Calculated properties

HfO₈Si₃ (space group C2), +1.6% uniaxial strain parallel to [001] by HSE06@PBE -> theoretical minimum vertical band gap 6.766 eV
SnSiO4 (space group Cmmm) by AM05 -> theoretical minimum vertical band gap 2.337 eV
AlGa₃O₆ (space group R3), -1.5% isotropic strain within the (0001) plane by GLLB-SC -> theoretical minimum vertical band gap 5.619 eV [lab value: Al0.5Ga1.5O3 (alloy, monoclinic beta, C2/m): band gap 5.15 eV (film, XPS energy loss onset)]
BaO₃Zr (space group P4mm), in the PbZrO₃ lattice by GGA-PBEsol -> theoretical minimum vertical band gap 3.278 eV [lab value: unstrained BaO3Zr (cubic perovskite, Pm-3m): smallest direct gap 4.89 eV (UV-visible transmittance)]
Ga₂SeTe, two-dimensional (2D) nanosheet, in-plane uniaxial ε = +1%, ⊥ shortest lattice translation by HSE06@PBE -> theoretical minimum vertical band gap 1.888 eV
CsF₆HfRb (space group P3m1), +3% uniaxial strain parallel to [112̄0] by HSE06@PBE -> theoretical minimum vertical band gap 9.146 eV
SSeW (space group P3̄m1), +2.4% strain along [11̄00], no Poisson relaxation by PBE+D3(BJ) -> theoretical minimum vertical band gap 0.776 eV [lab value: SSeW (alloy, P63/mmc): optical gap 1.77 eV (1 layer, micro-photoluminescence peak)]
Ge₂N₈Si₃Sn (space group Pm), +2% uniaxial strain parallel to [001] by HSE06@PBE -> theoretical minimum vertical band gap 3.635 eV
Bi₂GeS₇Sb₂ (space group P3̄m1) by HSE06@PBE -> theoretical minimum vertical band gap 0.854 eV
Bi₅SbSe₄Te₅ (space group Cm), -2.4% isotropic strain within the (001) plane by PBE+D3 -> theoretical minimum vertical band gap 0.347 eV
Al₂AsSb (space group Pmn2₁), -1.5% uniaxial strain parallel to [010] by GGA-PBEsol -> theoretical minimum vertical band gap 0.853 eV
BaSrZr2O6 (space group Amm2), started as Amm2 by r²SCAN -> theoretical minimum vertical band gap 4.080 eV
OSb₂Te₂, two-dimensional (2D) nanosheet, biaxially strained in plane by -0.75% by HSE06@PBE -> theoretical minimum vertical band gap 1.542 eV
TaNb3N4 (space group Pmm2), -1.5% uniaxial strain along [010] by HSE06@PBE -> theoretical minimum vertical band gap 1.215 eV
tetragonal BaO2 (space group I4/mmm), -0.8% biaxial strain in the (100) plane by PBE0@PBE -> theoretical minimum vertical band gap 4.618 eV
Al₃Ga₃N₅P (space group Cm), +3% isotropic strain within the (001) plane by PBE+D4 (remark: doubtful: the gap is so narrow that the bands may be crossed or inverted) -> theoretical minimum vertical band gap 0.120 eV
O₂Sn (space group P6₂22) by HSE -> theoretical minimum vertical band gap 3.746 eV [lab value: O2Sn (P42/mnm): band gap 3.7 eV (n-type)]
Hf₃N₄ (space group I4̄3d) by HSE06@PBE -> theoretical minimum vertical band gap 3.071 eV [lab value: Hf3N4 (cubic (c-Hf3N4), I-43d): band gap 1.8 eV]
GaSe, two-dimensional (2D) nanosheet by GGA-PBEsol -> theoretical minimum vertical band gap 1.852 eV
In₂N₅Sc₂Y (space group R3m), +3% biaxial strain parallel to (0001), zero out-of-plane strain by WC -> theoretical minimum vertical band gap 1.692 eV
HgZnSSe (space group P3m1) by HSE06@PBE -> theoretical minimum vertical band gap 1.174 eV
P2WO8 (space group Pnnm) by r²SCAN -> theoretical minimum vertical band gap 1.848 eV
Bi₂STe₂ (space group R3m), pressure: 1.5 GPa by r²SCAN -> theoretical minimum vertical band gap 0.740 eV [lab value: Bi2STe2 (R-3m) at ambient pressure: band gap 0.22 eV (polycrystal, from the Seebeck coefficient against temperature)]
MoO₆W (space group Pmm2), +3% uniaxial strain parallel to [100] by HSE06@PBE -> theoretical minimum vertical band gap 2.357 eV